First-principles data

Calculations on L12 TaRh3 (Pm-3m) with HSE06+D3 yield an E_f of -0.83 eV per atom.

Experimentally, ZrI3 (Pmmn) has a = 6.679, b = 12.594, c = 7.292 Å (293 K, diffraction, on the paper's own axes). With HSE06, we obtain for ZrI3 (zirconium(III) iodide) (Pmmn) a length of lattice vector a of 6.705 Å, a b-axis lattice constant of 13.815 Å and a c of 8.024 Å.

Calculations on Ca4GdO(BO3)3 (calcium gadolinium oxoborate) (Cm) with PBE yield a bulk modulus B0 of 96 GPa.

With BLYP, we obtain for LuNiSi3 (Cmmm) a length of lattice vector a of 3.971 Å, a b-axis lattice constant of 21.032 Å and a c of 3.989 Å.